crystal & space group & observed & method & remark & lattice thermal conductivity at 300 K, averaged over x, y and z [W/m·K] & phonon thermal conductivity perpendicular to the c-axis at 300 K [W/m·K] & c-axis lattice thermal conductivity at 300 K [W/m·K] & average κ$_L$ at 300 K (isotopically pure) [W/m·K] \\
\hline
rhombohedral ZnGeAs$_2$ (zinc germanium arsenide) & R3m & ZnGeAs2 (I-42d): thermal conductivity 0.11 W/(cm K) (300 K), thermal conductivity 11 W/(m K) (300 K); ZnGeAs2 (chalcopyrite, I-42d): thermal conductivity 0.114 W/(cm K) & PET-MAD-S 1.6 (machine-learned potential) & metallic, and in good metals electrons carry most of the heat; the lattice part leaves out scattering by electrons, so may be too high & 18.52 & 21.20 & 13.14 & 19.15 \\